Computed values

W, ε_[110] = +0.75%, uniaxial; OFR2; volume per atom 15.8 Å^3/atom; vs observed: unstrained W (Im-3m): volume 15.85 Å³/atom (diffraction)
Cd4ZnSe5 (I-4m2); HSE06; volume per atom 27.7 Å^3/atom
PdNb2S4Se2 (C2/m); HSE06+D3(BJ); volume per atom 18.7 Å^3/atom
rubidium lithium thorium oxide Rb2Li2ThO4 (C2/m), (010) biaxial strain, ε = +2.25%; r2SCAN; volume per atom 16.8 Å^3/atom
intermetallic PdNi2Sn4 (R-3m), under an applied pressure of 8 GPa; HSE06; volume per atom 17.8 Å^3/atom
Ru2GeAl (P4/mmm); HSE06; volume per atom 13.2 Å^3/atom
intermetallic SrHg2Ga2 (I4/mmm); HSE12s; volume per atom 24.5 Å^3/atom
silver bismuth sulfide AgBi3S6 (P-1); LDA; volume per atom 23.5 Å^3/atom
barium tin sulfide BaSnS3 (C2/m); HSEsol; volume per atom 25.1 Å^3/atom
Mg2NiO3 (Immm), -0.5% uniaxial strain along [100]; HSE06; volume per atom 9.2 Å^3/atom
tantalum molybdenum silicide Ta3MoSi2 (Fmm2); vdW-DF3-opt2; volume per atom 15.6 Å^3/atom
Mg6GeO8 (Fm-3m), under an applied pressure of 3 GPa; TPSS; volume per atom 9.8 Å^3/atom
ordered PbS0.5Se0.5 (I41/amd), under an applied pressure of 1 GPa; r2SCAN; volume per atom 27.6 Å^3/atom
intermetallic Pt5Al3 (Cmmm); EAM (force field) (remark: doubtful: it relaxed to a cell whose proportions differ from the given one's by over 8%); volume per atom 15.1 Å^3/atom
scandium copper rhodium silicide ScCuRhSi2 (I-4m2); AM05; volume per atom 14.7 Å^3/atom
lanthanum indium telluride LaInTe2 (R3m); PBEsol; volume per atom 35.8 Å^3/atom
Y3Ru2Au (P4/mmm); r2SCAN+rVV10; volume per atom 20.4 Å^3/atom
intermetallic LaPt3Al2 (P6/mmm); LDA; volume per atom 17.5 Å^3/atom
Ca6HfSe2S6 (Fm-3m); HSE06; volume per atom 25.1 Å^3/atom
WTaGe2Si2 (Cm); r2SCAN; volume per atom 14.7 Å^3/atom
Co3GeAl2 (P4/mmm); r2SCAN-L; volume per atom 11.6 Å^3/atom
Ti3S4Se2 (P3m1); r2SCAN+rVV10; volume per atom 20.2 Å^3/atom
NaGeSb (P3m1); LDA; volume per atom 26.2 Å^3/atom
In3Al2P2Sb3 (R3m); SOGGA11; volume per atom 28.8 Å^3/atom